DFT results

At the PET-OMat-S (machine-learned potential) level, ZnCdAl (P4mm) (-1% uniaxial strain along [110]) shows a cell volume per atom of 19.2 A^3/atom. At the PBEsol level, Ga₂InLuO₆ (R3) ((0001) in-plane biaxial strain of +1.6%) shows a cell volume per atom of 11.5 A^3/atom. According to rev-vdW-DF2, 3R-MoSSe (R3m) (-2% uniaxial strain along [11-20]) has a cell volume per atom of 19.2 A^3/atom. At the PET-OMat-S (machine-learned potential) level, WAs₂ (C2/m) (uniaxially strained by +1.5% along [100]) shows a cell volume per atom of 17.5 A^3/atom. According to EAM (force field), Cu₂Ni₂Co (R3̄m) ((101̄0) in-plane biaxial strain of -0.5%) has a cell volume per atom of 11.2 A^3/atom. At the PET-MAD-S 1.6 (machine-learned potential) level, ZnSnSeTe (P3m1) shows a cell volume per atom of 33.2 A^3/atom. At the PBEsol level, Al₄PtCoRu₂ (Cmmm) shows a cell volume per atom of 13.0 A^3/atom. At the PBEsol level, Al₂Ga (P3̄m1) shows a cell volume per atom of 16.7 A^3/atom. According to r2SCAN, ScAgPBr (R3m) has a cell volume per atom of 22.9 A^3/atom. At the r2SCAN level, Cu₂CsCl₃ (Cmcm) shows a cell volume per atom of 26.3 A^3/atom. As measured, it has a volume of 26.32 Å³/atom (diffraction). At the PBE level, Pb2SnTiO6 (P4/mmm) (at 3 GPa) shows a cell volume per atom of 13.2 A^3/atom. At the r2SCAN level, In₆P₅As (C222) ((001) in-plane biaxial strain of -1.6%) shows a cell volume per atom of 25.8 A^3/atom. At the LDA level, epsilon-InSe (P6̄m2) shows a cell volume per atom of 28.2 A^3/atom. At the r2SCAN level, Ga₅In₂As₇ (P1) ((100) in-plane biaxial strain of +1.2%) shows a cell volume per atom of 24.7 A^3/atom. At the PET-OMAD-S (machine-learned potential) level, Ta₅HfC₆ (P3̄m1) shows a cell volume per atom of 11.1 A^3/atom. According to PBEsol, zinc blende InAs has a cell volume per atom of 28.3 A^3/atom. In the lab, it shows a volume of 27.79 Å³/atom (diffraction).